First-principles data

[PBE] W2MnNi3Ga2 (space group Pn-3m): net magnetic moment = 0.0 μB/atom
[GFN1-xTB (tight binding)] WMoS2Se2 (space group P-3m1), +1% uniaxial strain along [1-100] (remark: doubtful: it relaxed to a cell whose proportions differ from the given one's by over 8%): calculated smallest direct gap = 1.184 eV; vs expt.: WMoS2Se2 (alloy, P63/mmc): optical gap = 1.74 eV (nanostructure, UV-Vis absorbance)
[PBEsol] rutile NiF2 (space group P4_2/mnm), +0.8% isotropic strain within the (001) plane: calculated smallest direct gap = 1.140 eV; vs expt.: unstrained NiF2 (P42/mnm): band gap = 9.0 eV
[PET-MAD-S 1.6 (machine-learned potential)] NiSi2 (space group Fm-3m), at 4.5 GPa: volume = 13 Å³/atom; vs expt.: NiSi2 (Fm-3m) at ambient pressure: volume = 13.17 Å³/atom (diffraction)